Calculated properties

Task: estimate the LDA result for a neutral vacancy on the Rb sublattice in PdRbCsCl6 (F-43m, no. 216) (periodic cell with 36 atoms).
Answer: highest spin magnetic moment among all atomic sites 0.048 μ_B

Task: estimate the HSE03 result for VTi3O8 (Cm, no. 8).
Answer: highest spin magnetic moment among all atomic sites 0.752 μ_B

Task: estimate the PBE+D3(BJ) result for substitutional N on the O site in montroydite (mercuric oxide) (Pnma, no. 62) (sublattice concentration 1/16) (remark: doubtful).
Answer: highest spin magnetic moment among all atomic sites 0.604 μ_B

Q: What does PBEsol give for Te substituting for I (11-fold site) in BaI2 (P-62m) (16.7% Te) (remark: doubtful)?
A: The highest spin magnetic moment among all atomic sites is 0.581 μ_B.

Task: estimate the PBE+U result for V2TiHfO8 (P2, no. 3).
Answer: highest spin magnetic moment among all atomic sites 1.019 μ_B

Q: What does LDA+U give for SrCaTiMnO6 (Pmmm)?
A: The highest spin magnetic moment among all atomic sites is 2.771 μ_B.

Q: What does PBEsol give for C substituting for N (site 3 of 8) in GeSi5N8 (Pm) (1 in 16)?
A: The highest spin magnetic moment among all atomic sites is 0.378 μ_B.

Task: estimate the PBE result for substitutional Co on the Ru site in marcasite-type ruthenium diarsenide (sublattice concentration 1/8).
Answer: highest spin magnetic moment among all atomic sites 0.669 μ_B

Q: What does r²SCAN give for MnS (manganese sulfide) (R-3m, no. 166)?
A: The highest spin magnetic moment among all atomic sites is 4.268 μ_B.
Experiment gives MnS (Fm-3m) an ordered moment of 4.54 μB (powder, for Mn, 4.2 K, neutron diffraction).

Q: What does PBEsol give for pyrophanite (MnTiO3) (R-3)?
A: The highest spin magnetic moment among all atomic sites is 4.228 μ_B.
Measurements on it find an ordered moment of 4.55 μB (I, for Mn, neutron diffraction).

Task: estimate the PBEsol result for substitutional N on the O site (3-fold site) in m-hafnium oxide (doped with 6.25% nitrogen) (remark: doubtful).
Answer: highest spin magnetic moment among all atomic sites 0.476 μ_B

Q: What does PBEsol give for NiBr2 (R-3m)?
A: The highest spin magnetic moment among all atomic sites is 1.383 μ_B.
As measured, it has an ordered moment of 2 μB (CdCl2 type, for Ni).

Q: What does r2SCAN+rVV10 give for a sheet of MnBi2Te4 (R-3m) (2 layers) (remark: not the ground state)?
A: The highest spin magnetic moment among all atomic sites is 4.423 μ_B.

Task: estimate the r²SCAN result for Ge substituting for Al (5-fold site) in Al2O3 (R3m) (1 in 14).
Answer: highest spin magnetic moment among all atomic sites 0.294 μ_B

Task: estimate the PBE result for a neutral Si vacancy (site 1 of 3) in Lu2Si4TaNbO16 (P-4m2) (24-atom cell) (remark: doubtful).
Answer: highest spin magnetic moment among all atomic sites 0.828 μ_B

Q: What does PBEsol give for ilmenite-type MnNiO3 (R-3)?
A: The highest spin magnetic moment among all atomic sites is 2.449 μ_B.
In the lab, it shows an ordered moment of 2.2 μB (for Mn, neutron diffraction).

Task: estimate the PBEsol result for substitutional S on the Cl site in Rb2ClI (P4/mmm, no. 123) (sublattice concentration 1/8) (remark: doubtful).
Answer: highest spin magnetic moment among all atomic sites 0.390 μ_B

Q: What does PBE give for the (100) surface plane of Ni3Fe2 (C2/m, no. 12) (thickness t = 3.6 Å)?
A: The highest spin magnetic moment among all atomic sites is 2.838 μ_B.

Task: estimate the PBE result for CrTaO4 (chromium tantalate) (Cmmm, no. 65).
Answer: highest spin magnetic moment among all atomic sites 2.786 μ_B

Q: What does PBE+U give for VF2 (vanadium(II) fluoride) (P4_2/mnm, no. 136)?
A: The highest spin magnetic moment among all atomic sites is 2.667 μ_B.

Q: What does LDA+U give for the (11-20) surface of MnZnOTe (P3m1) (5.9 Å film)?
A: The highest spin magnetic moment among all atomic sites is 4.488 μ_B.

Task: estimate the PBE result for WV2MoO10 (P-4).
Answer: highest spin magnetic moment among all atomic sites 0.899 μ_B

Task: estimate the HSE06 result for calcite-type nickel carbonate (remark: not the ground state).
Answer: highest spin magnetic moment among all atomic sites 1.736 μ_B
In the lab, it shows an ordered moment of 1.9 μB (for Ni, at 4.5 K, by neutron diffraction, on a powder).

Task: estimate the PBEsol result for a slab cut parallel to the (111) plane of FeNi3 (~8 Å thick, outermost Ni replaced by Pd).
Answer: highest spin magnetic moment among all atomic sites 2.931 μ_B

Q: What does PBEsol give for a neutral Y vacancy in Y2CeH9 (P-3m1) (36-atom cell)?
A: The highest spin magnetic moment among all atomic sites is 0.189 μ_B.

Task: estimate the r²SCAN result for Sn substituting for Al (site 2 of 3) in HAl5O8 (P63mc) (1 in 10) (remark: doubtful).
Answer: highest spin magnetic moment among all atomic sites 0.143 μ_B

Q: What does r²SCAN give for a neutral vacancy on the O sublattice (site 2 of 2) in CrSr2O4Cl (Pbcm, no. 57) (periodic cell with 32 atoms) (remark: doubtful)?
A: The highest spin magnetic moment among all atomic sites is 1.869 μ_B.

Task: estimate the PBE result for an atomically thin sheet of NiPSe2S (remark: not the ground state).
Answer: highest spin magnetic moment among all atomic sites 1.161 μ_B

Q: What does r²SCAN give for the (100) surface plane of CrNbO4 (chromium niobate) (I-4m2, no. 119) (thickness t = 3.9 Å)?
A: The highest spin magnetic moment among all atomic sites is 2.823 μ_B.

Task: estimate the PBE result for substitutional N on the O site (site 4 of 4) in WTiBi2O8 (C2, no. 5) (doped with 12.5% nitrogen) (remark: doubtful).
Answer: highest spin magnetic moment among all atomic sites 0.513 μ_B

Q: What does HSE06 give for an atomically thin sheet of MnP2SnSe4S2?
A: The highest spin magnetic moment among all atomic sites is 4.373 μ_B.

Task: estimate the HSE06 result for MnPS3 (manganese phosphorus trisulfide) (C2/m, no. 12) (remark: not the ground state).
Answer: highest spin magnetic moment among all atomic sites 4.499 μ_B
In experiments on it, the ordered moment is 4.43 μB (monoclinic layered, antiferromagnetic, for Mn, neutron powder diffraction).